[r²SCAN] Re2B3 in #194: ΔEf = -0.4 eV per atom
[r2SCAN+rVV10] InSb3O6 in #148: ΔEf = -1.4 eV per atom
[rev-vdW-DF2] alpha-aluminum(III) oxide in #167: average volume per atom = 9 Å3/atom [lab value: volume 8.47 Å³/atom (diffraction)]
[r2SCAN, against HSE06's band edges] magnesium chromate(VI) in #63, Mn_Mg: donor ionisation energy (EC − ED) = 1.75 eV, deepest defect level measured from the nearest band edge = 1.75 eV
[a learned potential (on structures that it relaxed and DFT didn't)] Cu3SbTe4 in I-42m, ion: Cu, by: vacancy, directions: 1: MLIP migration energy for vacancy-mediated Cu diffusion along the most favorable pathway = 0.76 eV
[an estimate of Ce³⁺'s light (r2SCAN+U ΔSCF and a learned potential's force constants, scaled to measurement)] BaHCl3 in #14: estimated Eem (Ce³⁺, 5d→4f) = 3.49 eV
[DD-r2SCANH] BaErCuS3 in #63 (remark: 4f levels left out): energy by which the lowest direct gap exceeds the band gap with the DD-r2SCANH functional = 0.23 eV
[r²SCAN] LiAgTiF6 in #163: average volume per atom = 13 Å3/atom